Calculated properties

At the r2SCAN level, Co4 Ga1 Mn2 Te1 [P4/mmm, #123] shows a largest atomic moment of 3.49 μB, a magnetisation of 1.29 T, a size of the spin polarisation at Fermi level of 93 % and a lead of parallel spins over the best other order of 178 meV per magnetic atom.

At the r2SCAN level, Ca1 Ni1 Si1 [Imm2, #44] shows a formation energy of -0.47 eV/atom.

According to r²SCAN+U, brannerite-type MgV2O6 [C2/m] has a computed least direct gap of 3.03 eV.

According to r²SCAN+U, MnCl2 [P42/nmc] has a net magnetic moment of 0.00 μB/atom.

According to r2SCAN, C1 N1 V2 [R$\bar{3}$m, #166] has a volume of 8.8 Å³/atom.

According to r2SCAN, C6 Fe2 N6 Os1 [P$\bar{3}$1m, #162] has a formation energy of 0.18 eV/atom.

At the HSE06 level, K1 Se1 [P$\bar{6}$2m, #189] shows a computed band gap of 1.71 eV.

At the HSE06 level, double perovskite Ba$_{2}$InTaO$_{6}$ shows a computed least direct gap of 5.97 eV.

At the r²SCAN+rVV10 level, Ag1 Al2 Cl8 [C2/m, #12] shows a formation energy of -1.47 eV/atom.

According to PBEsol, MnGeN2 [P-4m2] has a computed band gap of 0.76 eV. In experiments on MnGeN2 (Pna21), the band gap is 2.5 eV (powder, diffuse reflectance).

At the r2SCAN level, Cr1 Mo1 Na2 S4 [P3m1, #156] shows a formation energy of -1.12 eV/atom.

According to r²SCAN+U, KAgMnF7 [R3] has a density of 4.01 g/cm³ and an energy above competing phases of 146 meV/atom.